Simulation summary

Within DFT (r2SCAN), wurtzite SiC is found to have an electronic permittivity by r2SCAN of 6.58. Experiment gives SiC (P63mc) an electronic permittivity of 6.51 (in the basal plane, long-wavelength limit of Cauchy fit to measured indices).
Within DFT (r2SCAN), AcMg9Ag2 (space group I41/amd) is found to have a volume of 23.2 Å³/atom.
The (100) surface of HfMoN (space group P4/nmm) was studied in the study of adsorption in HSE06+D4 (starting from r2SCAN's structures), where its adsorption energy of O by HSE06+D4 equals -2.236 eV.
Within DFT (r2SCAN), MnF3 (space group R-3c) is found to have a largest atomic moment of 3.35 μB, a magnetisation of 0.86 T, a size of the spin polarisation at Fermi level of 100 % and a lead of parallel spins over the best other order of 22.6 meV per magnetic atom. As measured, MnF3 (monoclinic, C2/c) has an ordered moment of 4 μB (for Mn, neutron diffraction).
The (110) surface plane of cubic Ti3Ni20B6 (space group Fm-3m) (no spin) was studied in DFT (r2SCAN), where its surface energy equals 2.71 J/m2.
orthorhombic Pb4Bi2S7 (space group Cmcm) was studied in r2SCAN+rVV10, where its bulk modulus equals 55 GPa.
Within DFT (r2SCAN), tetragonal Ra2NiScPO3 (space group P4/nmm) is found to have a volume of 18.2 Å³/atom.
Within DFT (r2SCAN), the (111) surface of Cu6MoO8 (space group Pm-3) is found to have an adsorption energy of NH3 on a metal or metalloid ion of -0.91 eV.
Sc2NiSi3 (space group P6/mmm) was studied in DFT (r2SCAN), where its net magnetic moment equals 0.00 μB/atom.
The (110) surface of FeAl (space group P4/mmm) was studied in DFT (r2SCAN), where its surface energy equals 1.90 J/m2.
orthorhombic RuZnB (space group Fddd) was studied in r2SCAN+rVV10, where its density equals 8.10 g/cm³, its energy above competing phases equals 163 meV/atom, its cohesive energy equals 5.01 eV/atom and its states at Fermi level equals 0.25 per eV per atom.
Within DFT (r2SCAN), orthorhombic ZrCuAl (space group Imma) is found to have a largest atomic moment of 0.61 μB, a magnetisation of 0.25 T, a size of the spin polarisation at Fermi level of 2 % and a lead of parallel spins over the best other order of 28 meV per magnetic atom.
cubic ordered ZnTe0.75Se0.25 (space group P-43m) was studied in DFT (r2SCAN), where its formation energy equals -0.62 eV/atom.
Within DFT (r2SCAN), the (107) surface plane of tetragonal Cu3Au4 (space group I4/mmm) is found to have a surface energy of 1.13 J/m2.
Within DFT (r2SCAN), a neutral Ti vacancy in Zn2TiO4 (space group P4322) (Ti-rich) is found to have a formation energy of 13.73 eV.
GeAs4S8 (space group F-43m) was studied in r2SCAN+rVV10, where its density equals 3.61 g/cm³, its energy above competing phases equals 75 meV/atom and its cohesive energy equals 3.28 eV/atom.
Sr3Pd3In (space group Cmcm) was studied in DFT (r2SCAN), where its volume equals 26.5 Å³/atom.
Rh2As (space group Pnma) was studied in DFT (r2SCAN), where its bulk modulus equals 205 GPa.
Within the RPA on parting layers (on PBEsol's orbitals, with r2SCAN+rVV10's spacing and relaxation), monoclinic InS2 (space group C2/m) is found to have an exfoliation energy by the RPA of 15.2 meV/Å².
BaCu2S2 (space group I4/mmm) was studied in hybrid DFT (HSE06), where its complexity factor of the holes in HSE06 equals 2.6, its hole mass in HSE06, in the lightest direction equals 1.18 mₑ, its hole mass in HSE06, in the heaviest direction equals 1.40 mₑ, its least vertical distance from the holes' band to the next, near its edge, in HSE06 equals 0.01 eV, its assured complexity factor of the holes in HSE06 equals 2.3 and its assured density-of-states mass of the holes in HSE06 equals 2.09 mₑ.
The (10-13) surface of Pt3Be2 (space group P-3m1) was studied in DFT (r2SCAN), where its surface energy equals 2.17 J/m2.
Within r2SCAN+U, monoclinic ZnFeGe2O6 (space group C2/c) is found to have a volume of 11.3 Å³/atom.
Within DFT (r2SCAN), Mg3ZnSe4 (space group Pmn21) is found to have a net magnetic moment of 0.00 μB/atom.
orthorhombic Ba2PdGe3 (space group Fmmm) was studied in DFT (r2SCAN), where its formation energy equals -0.74 eV/atom.